Computed values

formula & space group & system & observed & method & remark & result \\
\hline
RhPt3 & I4/mmm & - & - & GGA-PBEsol & - & resistivity ρ at 300 K 9.7 μΩ-cm \\
MgPb$_3$SnTe$_5$ & R3m & - & - & rev-vdW-DF2 & - & electron effective mass 0.16 m0 \\
Al$_3$As$_2$BiGaSb & Cm & - & - & mTASK & - & calculated band gap 1.46 eV \\
boron monoselenide & R-3m & -1% equibiaxial strain in (0001) & - & r²SCAN+D3(BJ) & - & calculated band gap 2.16 eV \\
epsilon-indium(II) selenide & - & [1-100], [0001] shear strain component = +2.25% & unstrained InSe (P-6m2): highest zone-centre phonon 226 cm⁻¹ (Raman scattering) & LDA & without LO-TO splitting & maximum zone-center phonon frequency (no LO-TO splitting) 231 cm⁻¹ \\
Al$_2$B$_4$N$_5$Sb & R3 & - & - & B3PW91 & - & calculated band gap 3.97 eV \\
Se5S3 & P1 & at 6 GPa & - & r²SCAN+D3(BJ) & - & V/N 22.0 Å³ per atom \\
Li2In2Se3Te & C2 & - & - & HSE06 & - & calculated lowest direct band-gap energy E$_{dir}$ 2.365 eV \\